Crystal & Space group & System & experimental value & Theory & Remark & Result \\
\hline
orthorhombic Ni4CeSi & Cmmm & - & - & DFT-PBE & - & a-axis length 5.080 Å; b 8.156 Å; length of lattice vector c 4.026 Å; density ρ 8.023 g/cc; mean nearest-neighbour distance 2.463 Å; minimum first-shell coordination distance d_min of Ce 2.766 Å \\
MgZnO2 & R3m & at 3 GPa & - & DFT-PBE & - & static dielectric constant ε0 7.5 \\
ZrNiSi2 & Pmn21 & - & - & MACE-MPA-0 (machine-learned potential) & - & compression modulus 149 GPa \\
orthorhombic Ti3NbSi2Ge2 & Pmmm & -1.5% [001] uniaxial strain & - & DFT-PBE & - & cell volume per atom 15.7 Å³ per atom \\
monoclinic GaEuO3 & C2/m & +1.6% [100] uniaxial strain & - & DFT-r2SCAN & - & maximum atom-resolved spin moment 5.963 μ_B \\
CsRbSiBrI5 & Imm2 & +1.6% biaxial strain in the (001) plane & - & DFT-PBEsol & - & strain energy 0.778 meV per atom; mean in-plane stress σ∥ (positive = tensile) 0.209 GPa \\
Heusler Ni2MnSb & Fm-3m & - & - & PET-OMat-S (machine-learned potential) & without LO-TO splitting & maximum zone-center phonon frequency (no LO-TO splitting) 195 cm-1 \\
GeSSe & - & nanosheet & - & DFT-PBE & doubtful & ionization energy 5.67 eV \\
monoclinic Mo3WS2Se6 & Cm & biaxial ε∥ = -4.5%, (100) plane & - & GLLB-SC & doubtful & electron effective mass 0.45 m_e \\
cubic cobalt (Co) & Fm-3m & - & saturation moment per atom 1.751 μB (fcc, extrapolated from measurements above the hcp-fcc transformation) & PBE+rVV10L & - & net spin moment 1.62 Bohr magnetons per atom \\
SnSb2S2Te2 & - & nanosheet, biaxially strained in plane by +0.5% & - & DFT-PBEsol & doubtful & ionization energy 4.62 eV \\
tetragonal SnSi5 & I-4m2 & - & - & PET-OMat-S (machine-learned potential) & - & elastic constant C44 56.69 GPa \\
orthorhombic In6P5As & Pmm2 & - & - & DFT (LDA) & - & ΔEf -0.21 eV atom⁻¹ \\
orthorhombic copper gallium oxide (CuGaO2) & Cmc2_1 & biaxial ε∥ = +1.5%, (001) plane & unstrained CuGaO2 (R-3m): volume 11.32 Å³/atom (diffraction) & rev-vdW-DF2 & - & cell volume per atom 11.8 Å³ per atom \\
trigonal In2PSb & P3m1 & - & - & DFT-PBEsol & - & elastic constant C44 19.25 GPa; Poisson's ratio (Hill) 0.304; calculated Vickers hardness (empirical relation) 3.480 GPa; longitudinal sound velocity vl (polycrystalline) 3.955 km/s; aggregate shear-wave velocity VS 2.099 km/s; Debye temperature from elastic constants 223.9 K \\
hcp elemental silver & P6_3/mmc & biaxial ε∥ = -2.4%, (0001) plane & - & PBE+D3(BJ) & - & density of states within about 0.2 eV of the Fermi energy 0.281 states/eV per atom; Fermi-surface average of vF 13.52 10⁵ m/s; mean in-plane stress σ∥ (positive = tensile) -5.853 GPa \\
monoclinic cadmium metastannate (CdSnO3) & Cm & - & - & SevenNet-l3i5 (machine-learned potential) & - & cell volume per atom 13.1 Å³ per atom \\
trigonal AlGa2P2Sb & P3m1 & lattice fixed to that of Ga2AlAs2Sb & - & MACE-MPA-0 (machine-learned potential) & - & minimum optical phonon frequency ω_min at the Γ point (imaginary modes negative) 54.29 cm-1 \\
TaMoC2 & P4/mmm & -1% uniaxial strain along [110] & - & PET-MAD-S 1.6 (machine-learned potential) & - & cell volume per atom 10.7 Å³ per atom \\
rhombohedral Ti2Zr2HfN5 & R-3m & - & - & rSCAN & - & density of states within about 0.2 eV of the Fermi energy 0.367 states/eV per atom \\
rhombohedral PbSnSTe & R3m & - & - & PET-OMAD-S (machine-learned potential) & - & cell volume per atom 36.1 Å³ per atom \\
tetragonal Zr3Si5C8 & P-4 & (100)-plane biaxial strain: +1.5%, cell clamped out of plane & - & MS2 & - & electron effective mass 0.52 m_e \\
tetragonal Co2RhTa & P4/mmm & - & - & DFT-r2SCAN & - & density of states within about 0.2 eV of the Fermi energy 0.662 states/eV per atom; Fermi-surface average of vF 3.502 10⁵ m/s \\
cubic MnMg7 & Fm-3m & - & - & DFT-PBE & not the ground state & net spin moment 0.45 Bohr magnetons per atom \\
CdMnSSe & R3m & +1% biaxial strain in the (0001) plane & - & DFT-PBEsol & - & density of states within about 0.4 eV of the Fermi energy 0.157 states/eV per atom; maximum atom-resolved spin moment 4.156 μ_B; strain energy 1.298 meV per atom; mean in-plane stress σ∥ (positive = tensile) 1.139 GPa \\
Ga3P2Sb & I-4m2 & - & Ga3P2Sb (alloy, F-43m): band gap 1.7 eV (film, spectroscopic ellipsometry) & DFT-PBEsol & - & calculated smallest direct gap 0.436 eV \\
tellurium-I & - & (10-10)-plane biaxial strain: +1.5%, cell clamped out of plane & - & SevenNet-0+D3(BJ) (machine-learned potential) & doubtful & minimum optical phonon frequency ω_min at the Γ point (imaginary modes negative) 21.24 cm-1 \\
orthorhombic NbScSr2O6 & Amm2 & - & - & DFT-PBEsol & - & maximum first-shell O–neighbour separation r_max 2.155 Å \\
trigonal Zn2SeTe & P3m1 & - & ZnSe0.5Te0.5 (alloy, F-43m): band gap 2.3 eV & DFT-r2SCAN & - & calculated smallest direct gap 1.003 eV \\
B2 HfCo & Pm-3m & - & - & rev-vdW-DF2 & - & net spin moment 0.20 Bohr magnetons per atom \\
cubic Hf4CN3 & Pm-3m & at 7.5 GPa & - & DFT-PBEsol & - & cell volume per atom 11.3 Å³ per atom \\
CaCu5-type Co5Y & - & - & saturation moment per atom 1.283 μB (powder, 4.24 K, magnetization in fields up to 70 kOe) & LDA (VWN) & - & net spin moment 1.10 Bohr magnetons per atom \\